Computed values

crystal  symmetry  case  functional  volume [Å³/atom]  measured
monoclinic InGa$_3$P$_4$  Pm  -  GFN1-xTB (tight binding)  23.2  -
tetragonal Sn$_3$Si$_7$  I-4m2  at 0.5 GPa  HISS  23.5  -
monoclinic HfZr$_2$B$_2$  C2/m  -  PET-OMAD-S (machine-learned potential)  16.7  -
hexagonal beryllia (BeO)  P6$_3$/m  at 3 GPa  GGA-PBEsol  8.0  BeO (P63mc) at ambient pressure: volume = 6.90 Å³/atom (diffraction)